crystal	space group	case	method	remark	computed band gap [eV]	measured
ordered Ge₀.₅Si₂Sn₀.₅C₂	P3m1	-0.75% biaxial strain parallel to (0001)	DFT-LDA	-	0.00	-
Ge₅Si	P-3m1	-	HSE06@PBE	-	0.85	-
Cs₂TaCl₆	Fm-3m	-	DFT (PBE)	-	0.00	-
sulfur	P3₂21	uniaxial [1-100] strain of +1.5%	PBE+D3(BJ)	doubtful	1.72	unstrained S (Fddd): band gap = 2.5 eV
Na2LiSc3S6	P2/m	at 10 GPa	TASK	-	0.46	-
Ti₆AgAu	P4/mmm	P4/mmm ordering, 67% unlike pairs	DFT (PBE)	-	0.00	-
GaAlO3	Cm	-2.25% biaxial strain in the (100) plane	PBE0@PBE	-	5.89	GaAlO3 (alloy, R-3c): band gap = 6.45 eV (film, XPS energy-loss onset)
strontium aluminum tantalate	P4/mmm	-	HSE06@PBE	-	2.96	-
Mn4O3S3	R32	-	DFT (PBE)	-	0.00	-
WVSn2S8	C2/m	+1.5% uniaxial strain along [010], other dimensions held	DFT (PBEsol)	-	0.00	-
zinc-blende magnesium selenide	F-43m	-	r2SCAN meta-GGA	-	3.34	band gap = 4.05 eV (zinc blende, 300 K)
AgInSn₂	P-6m2	uniaxial [11-20] strain of -1%	DFT-LDA	-	0.00	-
rutile hafnium oxide	-	+1% biaxial strain parallel to (001)	HSE06@PBE	-	5.67	HfO2 (phase not stated): band gap = 5.6 eV (approximate, gate dielectric)
cobalt carbonate	R-3c	keeping the MnCO₃ lattice	B3LYP	-	4.50	-
GeSi5N8	R-3m	+1.5% biaxial strain in the (0001) plane	GFN1-xTB (tight binding)	-	1.84	-
NaMoSO	R3m	-	DFT (PBE)	-	0.00	-
gallium arsenide	R-3m	keeping the GaP lattice	DFT-LDA	doubtful: the gap is so narrow that the bands may be crossed or inverted	0.07	unstrained GaAs (phase not stated): band gap = 1.43 eV (near room temperature)
ordered Ba₀.₅Sr₀.₅HfO₃	Fm-3m	-	rev-vdW-DF2	-	3.61	-
TiWO₅	Pm	-1% biaxial strain parallel to (001)	optB88-vdW	-	1.30	-
4H-silicon carbide	P6₃mc	-1% biaxial strain parallel to (11-20)	GW (G0W0@PBEsol)	-	3.00	unstrained SiC (4H, P63mc): band gap = 3.26 eV (300 K)
Hf₂TiO₆	P-3m1	keeping the Hf₂ZrO₆ lattice	DFT (PBE)	-	1.71	-
tungsten disulfide	R-3m	-	GFN1-xTB (tight binding)	-	0.00	WS2 (layer-type, P63/mmc): band gap = 1.35 eV
ordered MoSe₁.₂₅S₀.₇₅	Cm	uniaxial [010] strain of +1%	HSE06@PBE	-	1.31	-
GeGa2Te4	R3m	+1.6% biaxial strain in the (0001) plane	DFT-LDA	-	0.00	-
α-silicon nitride	P31c	uniaxial [11-20] strain of +0.8%	PBE0@PBE	-	6.69	unstrained Si3N4 (P31c): optical gap = 5.6 eV (powder, diffuse reflectance edge)
molybdenum ditelluride	-	free-standing 2D crystal, ε_biax = +1.2% in plane	HSE06 hybrid DFT	-	1.41	-
ZrVWC₂	R3m	-	DFT (PBE)	-	0.00	-
wurtzite CdTe	P63mc	-	PBEsol0	-	1.78	CdTe (wurtzite, P63mc): band gap = 1.53 eV (nanostructure, micro-photoluminescence)
BaPbSn2O6	Amm2	-	GW (G0W0@PBE)	-	2.01	-
Cs₂PbSnCl₆	P4/m	uniaxial [110] strain of -1%	DFT (PBE)	-	1.64	-
ordered Hg₀.₅Zn₀.₅Te	R3m	+3.6% biaxial strain parallel to (11-20)	PBE+D4	-	0.00	-
HfSnS₄	P-3m1	+1.2% biaxial strain parallel to (0001)	PW91	-	0.86	-